First-principles data

According to rev-vdW-DF2, AlPbTe in R-3m has a N(E) within ~0.2 eV of E$_F$ of 0.550 states/eV per atom.

At the r2SCAN meta-GGA level, RhCuAl$_2$ in P4mm ((001) biaxial strain, ε = -2%) shows a N(E) within ~0.2 eV of E$_F$ of 0.380 states/eV per atom and an average band velocity magnitude at E$_F$ of 5.158 10⁵ m/s.

According to DFT (PBEsol), TiSi2 in I4/mmm (on the lattice of TiAl2) has a N(E) within ~0.2 eV of E$_F$ of 1.086 states/eV per atom, an average band velocity magnitude at E$_F$ of 3.327 10⁵ m/s, an intraband plasma frequency ω$_p$ (isotropic average) of 5.212 eV, a basal-plane Drude plasma energy ħω_p of 5.315 eV, an ω$_p$ ∥ c of 5.001 eV and a directionally averaged resistivity–mean free path product of 7.824 10⁻¹⁶ Ω m². When unstrained TiSi2 (Fddd) is measured, the plasma energy is 4.2 eV (Drude fit to optical constants).

According to DFT (PBE), Zr2Al in I4/mcm (+1% biaxial strain in the (001) plane, other dimensions held) has a N(E) within ~0.2 eV of E$_F$ of 1.166 states/eV per atom.

According to SCAN, Ta2Nb2C2TeS in Pmm2 has a N(E) within ~0.2 eV of E$_F$ of 0.342 states/eV per atom.

At the revPBE level, HgSiBi$_2$ in P3m1 (under 4.5 GPa) shows a N(E) within ~0.2 eV of E$_F$ of 0.491 states/eV per atom and an average band velocity magnitude at E$_F$ of 4.904 10⁵ m/s.

According to r2SCAN meta-GGA, NbW3C2N2 in Pmm2 (+2% biaxial strain in the (001) plane, other dimensions held) has a N(E) within ~0.2 eV of E$_F$ of 0.234 states/eV per atom and a mean biaxial stress (tension positive) of 17.67 GPa.

At the DFT (PBEsol) level, MnP-type NiSi (under 15 GPa) shows a N(E) within ~0.2 eV of E$_F$ of 0.223 states/eV per atom.

According to rSCAN, Heusler Co$_2$MnGa has a N(E) within ~0.2 eV of E$_F$ of 0.702 states/eV per atom, an average band velocity magnitude at E$_F$ of 2.364 10⁵ m/s, a spin polarization near E$_F$ of 10.37 % and a maximum site-projected spin moment of 3.084 Bohr magnetons. When Co2MnGa (Fm-3m) is measured, the ordered moment is 3 μB (L21, for Mn).

At the r2SCAN meta-GGA level, AgCu2Ge in Pm (-4.5% uniaxial strain along [010]) shows a N(E) within ~0.2 eV of E$_F$ of 0.256 states/eV per atom and an axial stress under uniaxial loading (tensile positive) of -3.286 GPa.

At the DFT (PBEsol) level, V$_3$Fe$_3$Co$_2$ in P$\bar{4}$m2 ((001) biaxial strain, ε = +0.5%) shows a N(E) within ~0.2 eV of E$_F$ of 0.877 states/eV per atom, a spin polarization near E$_F$ of 6.50 %, a maximum site-projected spin moment of 2.274 Bohr magnetons, an E$_{strain}$ of 0.489 meV per atom and a mean biaxial stress (tension positive) of 1.594 GPa.

At the RPBE level, Sc$_2$AlP$_3$ in P$\bar{6}$m2 (under 10 GPa) shows a N(E) within ~0.2 eV of E$_F$ of 0.187 states/eV per atom.

At the DFT (PBE) level, HfV3N4 in Pm-3m shows a N(E) within ~0.2 eV of E$_F$ of 0.823 states/eV per atom.

According to PBE+D3(BJ), Re2S3Se in P3m1 has a N(E) within ~0.2 eV of E$_F$ of 0.768 states/eV per atom.

According to DFT (PBE), Ba$_2$FeNbO$_6$ in Amm2 ((001) biaxial strain, ε = +0.8%) has a N(E) within ~0.2 eV of E$_F$ of 0.233 states/eV per atom, a spin polarization near E$_F$ of -56.35 %, a maximum site-projected spin moment of 3.576 Bohr magnetons, an E$_{strain}$ of 1.007 meV per atom and a mean biaxial stress (tension positive) of 1.795 GPa.

According to DFT (PBE), Ti$_2$Co$_3$Al$_3$ in P$\bar{4}$m2 ((001) biaxial strain, ε = -1.5%) has a N(E) within ~0.2 eV of E$_F$ of 0.990 states/eV per atom, an E$_{strain}$ of 4.277 meV per atom and a mean biaxial stress (tension positive) of -3.327 GPa.

According to DFT (PBEsol), NbTaAl$_6$ in C2/m ((001) biaxial strain, ε = -1%) has a N(E) within ~0.2 eV of E$_F$ of 0.139 states/eV per atom.

At the DFT (PBE) level, VPtSSe$_3$ in Pm (remark: doubtful) shows a N(E) within ~0.2 eV of E$_F$ of 0.283 states/eV per atom and a spin polarization near E$_F$ of 55.88 %.

According to r2SCAN meta-GGA, Sc$_4$Al$_3$Ru in Im$\bar{3}$m has a N(E) within ~0.2 eV of E$_F$ of 0.564 states/eV per atom, a Hill-averaged shear modulus G$_H$ of 62.00 GPa, a Young's modulus E in the Hill approximation of 154.1 GPa, a single-crystal elastic constant C11 of 138.7 GPa, a single-crystal elastic constant C12 of 80.26 GPa and a single-crystal elastic constant C44 of 102.0 GPa.

According to WC, TaNbN$_2$ in P$\bar{6}$m2 (ε_[0001] = +1%, uniaxial) has a N(E) within ~0.2 eV of E$_F$ of 0.062 states/eV per atom.

According to DFT (PBE), SrAl$_2$PbO$_6$ in P4/mmm (under 1.5 GPa) has a N(E) within ~0.2 eV of E$_F$ of 0.545 states/eV per atom.

According to DFT (PBEsol), SnPbZrRuO6 in Imm2 has a N(E) within ~0.2 eV of E$_F$ of 0.313 states/eV per atom, a spin polarization near E$_F$ of -70.54 % and a maximum site-projected spin moment of 1.334 Bohr magnetons.

According to MS2, TiWCo$_4$ in F$\bar{4}$3m has a N(E) within ~0.2 eV of E$_F$ of 0.894 states/eV per atom, a spin polarization near E$_F$ of 31.08 % and a maximum site-projected spin moment of 1.295 Bohr magnetons.

At the PW91 level, MgHfHg$_6$ in P$\bar{6}$m2 shows a N(E) within ~0.2 eV of E$_F$ of 0.447 states/eV per atom.

At the r2SCAN meta-GGA level, TaP in P$\bar{6}$m2 ((11$\bar{2}$0) biaxial strain, ε = -0.75%) shows a N(E) within ~0.2 eV of E$_F$ of 0.143 states/eV per atom, an E$_{strain}$ of 2.445 meV per atom and a mean biaxial stress (tension positive) of -3.253 GPa.

According to DFT (PBEsol), Ti$_2$TaMoSi$_4$ in Pmm2 ((001) biaxial strain, ε = +0.75%) has a N(E) within ~0.2 eV of E$_F$ of 0.469 states/eV per atom, an E$_{strain}$ of 1.779 meV per atom and a mean biaxial stress (tension positive) of 2.015 GPa.

At the r2SCAN meta-GGA level, Sr$_2$In$_2$AlPb in P3m1 (ε_[1$\bar{1}$00] = +1.2%, uniaxial) shows a N(E) within ~0.2 eV of E$_F$ of 0.495 states/eV per atom.

At the DFT (PBEsol) level, TiNbO$_4$ in P$\bar{4}$m2 shows a N(E) within ~0.2 eV of E$_F$ of 0.674 states/eV per atom, a spin polarization near E$_F$ of 85.29 % and a maximum site-projected spin moment of 0.363 Bohr magnetons.

According to r2SCAN meta-GGA, NbPt$_2$S$_2$Te$_4$ in P3m1 ((0001) biaxial strain, ε = +1%) has a N(E) within ~0.2 eV of E$_F$ of 0.566 states/eV per atom.

According to WC, TaSbSe5 in I4mm has a N(E) within ~0.2 eV of E$_F$ of 0.466 states/eV per atom.

At the revTPSS level, Sn in Ia$\bar{3}$ shows a N(E) within ~0.2 eV of E$_F$ of 0.256 states/eV per atom.

According to DFT (PBE), rhombohedral BiFeO$_3$ in R3c (remark: not the ground state) has a N(E) within ~0.2 eV of E$_F$ of 0.603 states/eV per atom, a spin polarization near E$_F$ of -56.83 % and a maximum site-projected spin moment of 3.358 Bohr magnetons. In experiments on BiFeO3 (R3c), the ordered moment is 4.11 μB (rhombohedrally distorted perovskite, single crystal, for Fe).